First-principles data

Crystal, Space group, Case, Functional, Remark, Ionization energy [eV], lab value
marcasite-type FeP2, "Pnnm, no. 58", "(010) slab, film thickness 11.3 Å", r2SCAN+rVV10, doubtful, 5.5, -
In2AlP2As, "Cm, no. 8", "(010) slab, film thickness 10.3 Å", LDA, -, 5.4, -
Li4C2PN3, Amm2, "(110) surface, 8.0 Å film", HSE06@PBE, -, 5.5, -
InScZnO4, R3m, "(11-20) surface, 6.8 Å film", PBEsol, -, 5.5, -
chalcopyrite CdGeAs2, -, "(110) slab, film thickness 8.6 Å", PBE, -, 5.0, -
AlSb, "F-43m, no. 216", "(110) slab, film thickness 4.4 Å", RPBE, -, 5.1, "ionisation energy = 5.15 eV (single crystal, (110) face, photoelectric threshold)"
α-CdSO4, "Pmn2_1, no. 31", "(100) slab, film thickness 6.6 Å", PBE, -, 7.6, -
Al5GaSe3S3, -, atomically thin sheet, HSEsol, doubtful, 6.4, -
Sb2SeTe2, "R3m, no. 160", "atomically thin sheet, 2L", PBE+D3(BJ), doubtful, 5.3, -
rhombohedral Sb2Se3, "R-3m, no. 166", "atomically thin sheet, 3L", LDA, -, 5.4, "Sb2Se3 (orthorhombic, Pbnm setting, Pnma): ionisation energy = 5.13 eV ((100) face, XPS valence band edge and secondary electron cut-off)"
LiSbO2, "P4mm, no. 99", "atomically thin sheet, 1 monolayer", HSE06@PBE, doubtful, 5.7, -
LiCuH2, I-42d, "(110) surface, 7.5 Å film", PBE+D3(BJ), -, 4.2, -
CdHgTe2, "P3m1, no. 156", "(11-20) slab, film thickness 6.9 Å", PBEsol, -, 5.3, -
γ-CuI, -, "(110) slab, film thickness 6.3 Å", HSE06+D3(BJ), -, 5.7, CuI (F-43m): ionisation energy = 6 eV (photoemission threshold)
HfZrO4, Pc, "(010) surface, 5.3 Å film", PBE, -, 7.2, -
rock salt CaS, "Fm-3m, no. 225", "(110) slab, film thickness 10.0 Å", HSE03, -, 4.8, -
alpha-Al2O3, -, "(0001) slab, film thickness 4.4 Å", PBEsol+D3(BJ), -, 5.6, -
β-CuCl, -, "(10-10) slab, film thickness 6.6 Å", PBE, "doubtful: the cells may differ in a second way, such as a distortion that only some of them made, so their differences needn't come from the stated change", 5.2, -
ZnGa2S4, "R-3m, no. 166", "atomically thin sheet, 2L", LDA, -, 5.3, -
ZrPtS2Se2, "Pm, no. 6", "atomically thin sheet, 2L", r2SCAN+rVV10, doubtful, 6.1, -
Sn2AsBr, Pmn21, "sheet, 2 layers", rev-vdW-DF2, -, 5.3, -
W3Se5S, -, sheet, SCAN, doubtful, 5.5, -
Zn2SSe, "R3m, no. 160", "(11-20) slab, film thickness 5.8 Å", RPBE, -, 5.7, -
SrBaH4, "P4/mmm, no. 123", "(101) slab, film thickness 3.5 Å", HSEsol, -, 5.0, -
CuPt-ordered GaAlAs2, R3m, "(11-20) surface, 10.0 Å film", HSE06@PBE, -, 5.5, -
InGa2Al2P5, "R3m, no. 160", "(11-20) slab, film thickness 3.9 Å", PBEsol, -, 5.7, -
Bi4S3Te3, "C2/m, no. 12", "atomically thin sheet, 2L", HSE06, -, 5.3, -
Ge2Sb2Se5, "P-3m1, no. 164", "atomically thin sheet, 1 monolayer", LDA, -, 5.5, -
Sb2Te3, Pnma, "sheet, 2 layers", PBEsol+D3(BJ), -, 4.7, -
In2GaP3, Imm2, "(010) surface, 6.1 Å film", rSCAN, -, 5.3, -
α-Sn, "Fd-3m, no. 227", "(110) slab, H-passivated thin film, t = 9.2 Å", PBEsol, -, 4.5, -
ZrSeS2, -, "vanadium-on-Zr substitution (next to 4 S and 4 Se) in a sheet, 1 out of 8", PBEsol, doubtful, 5.2, -